Simulation summary

HfPtS4 (P2/m), uniaxial strain ∥ [001]: -1.6% by MACE-MPA-0+D3(BJ) (machine-learned potential) => atomic volume 20 Å³ per atom
KTaO3 (R3m) by MACE-MPA-0+D3(BJ) (machine-learned potential) => atomic volume 13 Å³ per atom; vs experiment: KTaO3 (Pm-3m): volume = 12.69 Å³/atom (298 K, diffraction)
Pb2Sn4SSe5 (Cm) by PBE => atomic volume 28 Å³ per atom
Ga3AsP2O12 (C2), under biaxial strain of -0.8% in the (001) plane by CHGNet 0.3.0 (machine-learned potential) => atomic volume 14 Å³ per atom
ordered In0.5Ga0.5As (P3m1) by PBEsol => atomic volume 25 Å³ per atom
ordered Hf0.5Ti0.5O2 (I-4m2) by MACE-MPA-0 (machine-learned potential) => atomic volume 13 Å³ per atom
TaBiV2O10 (P4) by PBE => atomic volume 14 Å³ per atom
GeInSbS4 (I-4m2) by PBEsol => atomic volume 22 Å³ per atom
Ni6In2BiSb (Pmm2) by r2SCAN => atomic volume 16 Å³ per atom
CoGa3 (P42/mnm), uniaxial strain ∥ [001]: -0.5% by PET-OMat-S (machine-learned potential) => atomic volume 16 Å³ per atom; vs experiment: unstrained CoGa3 (P42/mnm): volume = 15.64 Å³/atom (diffraction)
Pt2Si3 (P-3m1) by PBE => atomic volume 16 Å³ per atom
SnSe (F-43m) by PBEsol => atomic volume 37 Å³ per atom; vs experiment: SnSe (Fm-3m): volume = 27.27 Å³/atom (diffraction)
CrMoN2 (P3m1) by PBE => atomic volume 9 Å³ per atom
NiAs-type PdSb by PBE => atomic volume 21 Å³ per atom; vs experiment: volume = 20.10 Å³/atom (diffraction)
TiCrAlC (P-3m1), under biaxial strain of -1% in the (0001) plane by WC => atomic volume 12 Å³ per atom
Li2TaNbO6 (R3), uniaxial strain ∥ [0001]: +1.6% by PBE => atomic volume 11 Å³ per atom